First-principles data

monoclinic Hg2MgS3 (Cc) by PBEsol (remark: without LO-TO splitting) => highest Γ-point phonon frequency 346 cm-1
cubic TaHf3N (Pm-3m) by PET-OMat-S (machine-learned potential) (remark: without LO-TO splitting) => highest Γ-point phonon frequency 522 cm-1
rhombohedral Al2Ga5As3Sb4 (R3m) by PET-OMAD-S (machine-learned potential) (remark: without LO-TO splitting) => highest Γ-point phonon frequency 352 cm-1
tetragonal Ni2Rh5Ti (I4/mmm) by PET-OMat-S (machine-learned potential) (remark: without LO-TO splitting) => highest Γ-point phonon frequency 247 cm-1
monoclinic AlAgMgSe3 (Cm) by PBEsol (remark: without LO-TO splitting) => highest Γ-point phonon frequency 383 cm-1
tetragonal Lu3O4Br (P4/mmm) by PBEsol (remark: without LO-TO splitting) => highest Γ-point phonon frequency 568 cm-1
monoclinic InCu5F8 (C2/m) by PET-MAD-S 1.6 (machine-learned potential) (remark: doubtful: it relaxed to a cell whose proportions differ from the given one's by over 8%; without LO-TO splitting) => highest Γ-point phonon frequency 541 cm-1
tetragonal SnCuSb2 (I-42d) by PET-OMAD-S (machine-learned potential) (remark: without LO-TO splitting) => highest Γ-point phonon frequency 218 cm-1
rosiaite (lead metaantimonate), +1.5% uniaxial deformation along [1-100], cell otherwise fixed by PBEsol (remark: without LO-TO splitting) => highest Γ-point phonon frequency 629 cm-1
tetragonal TaSrNO2 (P4mm) by SevenNet-l3i5 (machine-learned potential) (remark: without LO-TO splitting) => highest Γ-point phonon frequency 698 cm-1
Ba2TlPCl2 (P-6m2), -1.5% uniaxial strain along [1-100] by rev-vdW-DF2 (remark: without LO-TO splitting) => highest Γ-point phonon frequency 248 cm-1
tetragonal ordered Sr2.5Ca0.5Al2 (P4/mmm) by PET-OMat-S (machine-learned potential) (remark: without LO-TO splitting) => highest Γ-point phonon frequency 175 cm-1
trigonal SnAl2Fe3 (P-3m1) by PBEsol (remark: without LO-TO splitting) => highest Γ-point phonon frequency 334 cm-1
tetragonal TlNa2SbO4 (I-42m) by SevenNet-l3i5 (machine-learned potential) (remark: without LO-TO splitting) => highest Γ-point phonon frequency 682 cm-1
Ni2AlB2 (Cmmm) by MACE-MPA-0 (machine-learned potential) (remark: without LO-TO splitting) => highest Γ-point phonon frequency 820 cm-1
Pd2AlPb3 (Fmm2) by PBEsol (remark: without LO-TO splitting) => highest Γ-point phonon frequency 180 cm-1
cubic AgW (Pm-3m), under 3 GPa by r2SCAN (remark: without LO-TO splitting) => highest Γ-point phonon frequency 164 cm-1
rhombohedral Cd3BeS2Se2 (R3m) by PET-MAD-S 1.6+D3(BJ) (machine-learned potential) (remark: without LO-TO splitting) => highest Γ-point phonon frequency 616 cm-1
Pt2NiGa (P4/mmm) by PBEsol (remark: without LO-TO splitting) => highest Γ-point phonon frequency 234 cm-1
RuCo4Ir3 (Pmmm) by MACE-MPA-0 (machine-learned potential) (remark: without LO-TO splitting) => highest Γ-point phonon frequency 200 cm-1
21H-SiC (P3m1), -3% biaxial strain in the (0001) plane by r2SCAN (remark: without LO-TO splitting) => highest Γ-point phonon frequency 1009 cm-1; vs expt.: unstrained SiC (3C (zinc blende), F-43m): highest zone-centre phonon = 797.5 cm⁻¹ (292 K, FTIR reflectance)
tetragonal NiPt2CoW2 (P4mm) by PBEsol (remark: without LO-TO splitting) => highest Γ-point phonon frequency 240 cm-1
trigonal FeLaKCl6 (P312) by SevenNet-l3i5 (machine-learned potential) (remark: without LO-TO splitting) => highest Γ-point phonon frequency 237 cm-1
tetragonal IrRbCs2F6 (I4/m) by PET-OMat-S (machine-learned potential) (remark: without LO-TO splitting) => highest Γ-point phonon frequency 523 cm-1